compound; space group; functional; enthalpy of formation [eV per atom]; experiment
ZnBe2Te3; Cc; hybrid DFT (HSE06); -0.53; -
Ti6AuIn; Pm-3; DFT (PBEsol); -0.28; -
FeNi2B; Pnma; DFT (r2SCAN); -0.20; -
mcbirneyite (copper(II) orthovanadate); -; r²SCAN+U+rVV10; -1.62; -
TmPdSn; P-62m; DFT (r2SCAN); -0.98; -
LiCaI3; P21/m; r²SCAN+rVV10; -1.64; -
LiNi3AlO5; Cm; hybrid DFT (HSE06); -1.99; -
Cs3CoBr5; Pnma; r²SCAN+U+rVV10; -1.64; -
L12 TaCo3; Pm-3m; OFR2; -0.24; -
YAlTeO6; P-31c; r²SCAN+rVV10; -2.66; -
HgZn3Te4; Pmn21; DFT (r2SCAN); -0.47; -
B2 ScCd; -; DFT (r2SCAN); -0.33; -
CuNbO3; C2/m; DFT (r2SCAN); -2.14; -
corundum-type gallium oxide; -; hybrid DFT (HSE06); -1.93; Ga2O3 (C2/m): formation enthalpy -1089 kJ/mol (298 K, Kubaschewski thermochemical tables)
ordered K0.5Li0.5F; P4/nmm; DFT (r2SCAN); -3.04; -
TaAu4; I4/mmm; DFT (r2SCAN); -0.06; -
Mn3Se2S4; P3m1; DFT (r2SCAN); -0.74; -
LaFeC2; Amm2; DFT (r2SCAN); -0.21; -
KNa2ScI6; R3; r²SCAN+rVV10; -1.46; -
Mn2Al13; P-1; DFT (r2SCAN); -0.06; -
AlVO4-type AlPO4; P-1; DFT (r2SCAN); -2.82; AlPO4 (hexagonal, P3121): formation enthalpy -1734 kJ/mol (298.15 K)
IrVO5; C2/c; r²SCAN+U; -1.54; -
Ni7AlAs2; I4/mmm; DFT (r2SCAN); -0.31; -
Ca5Al2Si3O14; P1; DFT (r2SCAN); -3.25; -
ordered Cd0.2Zn0.8Se0.8S0.2; Imm2; r²SCAN+rVV10; -0.82; -
Zr2Mo2C3; C2/m; DFT (r2SCAN); -0.62; -
Ho2S3; Pnma; HSE06+D3; -2.44; -
NiGaO3; P-1; r²SCAN+U; -1.50; -
Na3BeH5; I4/mcm; r²SCAN+rVV10; -0.31; -
Fe2Co5Si; P4/mmm; DFT (r2SCAN); -0.23; -
TiAu2; I4/mmm; DFT (r2SCAN); -0.48; -
Li2C6H4O8S2·4H2O; P-1; r²SCAN+rVV10; -1.01; -